Calculated properties

crystal & symmetry & case & theory & remark & result & observed \\
\hline
Mo4Se4TeS3 & Cm & - & r2SCAN+D3(BJ)-ATM & doubtful: it includes the strain energy of another functional's geometry & E_form -0.79 eV/atom & - \\
Ni2Cu3 & C2/m & +2% (001) biaxial strain & PBE & doubtful & DOS near E_F (about ±0.2 eV) 0.777 states/eV per atom & - \\
Sb2S3 (diantimony trisulfide) & R-3m & +0.75% (0001) biaxial strain & LDA & without LO-TO splitting & highest optical phonon frequency at Γ 288 cm-1 & - \\
Ge2CdZnO4 & Pm & - & PBE & - & atomic volume 15.5 Å³/atom & - \\
Ge7Se6Te & C2/m & pressure: 1.5 GPa & r2SCAN & doubtful & shortest bond length from Se to its first coordination sphere 2.741 Å; maximum distance from Se to its first-shell neighbors 2.871 Å & - \\
Ag6AlSn & Pmm2 & - & PBEsol & doubtful: it includes the strain energy of another functional's geometry & E_form -0.04 eV/atom & - \\
pyrochlore La2Ti2O7 & Fd-3m & - & revPBE & - & theoretical minimum direct band gap 2.839 eV & La2Ti2O7 (P21): optical gap 4.05 eV (from a Tauc plot, at an unstated temperature, by diffuse reflectance, on a powder) \\
GaSe (gallium monoselenide) & - & two-dimensional (2D) nanosheet, -2% equibiaxial in-plane strain & PET-OMat-S (machine-learned potential) & - & ΔE vs. the undeformed cell 7.327 meV per atom; average in-plane stress (tensile positive) -1.926 N/m & - \\
Ta2MoVC4 & R-3m & +1% biaxial strain in the (0001) plane & PBEsol & - & DOS near E_F (about ±0.2 eV) 0.359 states/eV per atom; ΔE vs. the undeformed cell 3.853 meV per atom; average in-plane stress (tensile positive) 6.232 GPa & - \\
Pd2GeSi & P2_1/m & +2.25% uniaxial deformation along [010], cell otherwise fixed & PBE & - & mean nearest-neighbour (NN) spacing 2.485 Å; shortest bond length from Pd to its first coordination sphere 2.448 Å; maximum distance from Pd to its first-shell neighbors 3.155 Å & - \\
VCrB7C & Pm & (001) biaxial strain, ε_∥ = +2.25%, ε_⊥ = 0 & PBEsol & - & mean nearest-neighbour (NN) spacing 1.798 Å; shortest bond length from C to its first coordination sphere 1.690 Å; maximum distance from C to its first-shell neighbors 1.818 Å & - \\
B1 hafnium(III) nitride & - & - & r2SCAN & - & atomic volume 11.6 Å³/atom & volume 11.53 Å³/atom (diffraction) \\